Simulation summary

Ba2BiO6Ta [P4/mmm] by MACE-MPA-0 (machine-learned potential) => volume per atom 16 Å³/atom
AuLi7O4 [R-3m], 8 GPa by MACE-MPA-0 (machine-learned potential) => volume per atom 12 Å³/atom
ZrTa2TiSi4 [Pmm2], -0.75% uniaxial strain along [010] by GGA-PBE => volume per atom 16 Å³/atom
FeSnF4 [Cmmm] by GGA-PBE => volume per atom 16 Å³/atom
F6GeNaTl [F-43m] by PET-MAD-S 1.6 (machine-learned potential) => volume per atom 16 Å³/atom
AsSbSeTe2 [Imm2] by PET-MAD-S 1.6 (machine-learned potential) => volume per atom 28 Å³/atom
Au, +1.6% (001) biaxial strain by GGA-PBEsol => volume per atom 17 Å³/atom [measured: unstrained Au (Fm-3m): volume = 16.96 Å³/atom (diffraction)]
Cd2O3SZn2 [P4/mmm] by GGA-PBEsol => volume per atom 13 Å³/atom
AlO4Sb [P3121] by GGA-PBE => volume per atom 16 Å³/atom
Br2Ge3I4 [P-3m1], +2% (0001) biaxial strain by DFT-LDA => volume per atom 32 Å³/atom
alpha-GeTe [R3m], +0.8% (11-20) biaxial strain by r2SCAN meta-GGA => volume per atom 28 Å³/atom [measured: unstrained GeTe (Fm-3m): volume = 26.81 Å³/atom (diffraction)]
Ga2InN3 [Cm], -1.5% (001) biaxial strain by GFN1-xTB (tight binding) => volume per atom 14 Å³/atom
NbO6SnSr2 [P4/mmm] by GGA-PBE => volume per atom 14 Å³/atom
AgAuTe4 [P2/c] by PBE+D3 => volume per atom 28 Å³/atom [measured: volume = 27.81 Å³/atom (diffraction)]
Ag2NiSn [P4/nmm], +3% (110) biaxial strain by r2SCAN meta-GGA => volume per atom 17 Å³/atom
Hg6S5Se [P3m1] by PBE+D3(BJ) => volume per atom 27 Å³/atom
Ga4Ni [I4/mmm] by PET-OMat-S (machine-learned potential) => volume per atom 17 Å³/atom
OZn, +2% uniaxial deformation along [11-20] by PET-MAD-S 1.6 (machine-learned potential) => volume per atom 12 Å³/atom [measured: unstrained OZn (P63mc): volume = 11.80 Å³/atom (diffraction)]
NbOS [Cmmm] by vdW-DF-C09 => volume per atom 15 Å³/atom
HfO4Sn [Cmmm], -2.25% (001) biaxial strain by GGA-PBEsol => volume per atom 12 Å³/atom
ordered WSe0.5Te1.5 [P3m1] by PBE+D3(BJ) => volume per atom 23 Å³/atom
MoNbS6W [Cm], -3% (010) biaxial strain by PBE+D3(BJ) => volume per atom 17 Å³/atom
Cd2SeTe2Zn [P3m1] by r2SCAN meta-GGA => volume per atom 31 Å³/atom
InGaPSb [Pmm2] by PBE+D3(BJ) => volume per atom 27 Å³/atom
Sn5C3 [P-43m] by DFT-LDA => volume per atom 19 Å³/atom
CGeSi14 [P-42m] by PET-OMAD-S (machine-learned potential) => volume per atom 19 Å³/atom
ordered Hg0.2Zn0.8S0.6Se0.4 [R3m] by GGA-PBEsol => volume per atom 22 Å³/atom
AsClFe [Pmn21] by GGA-PBEsol => volume per atom 16 Å³/atom
PY [Fm-3m] by GGA-PBEsol => volume per atom 22 Å³/atom [measured: volume = 22.69 Å³/atom (diffraction)]
HfO3Pb [Pbam] by GGA-PBE => volume per atom 14 Å³/atom [measured: volume = 13.97 Å³/atom (diffraction)]
InGaAl2N4 [P-6m2], at 4 GPa by r2SCAN meta-GGA => volume per atom 11 Å³/atom
LuS2 [P4/nmm] by GGA-PBEsol => volume per atom 18 Å³/atom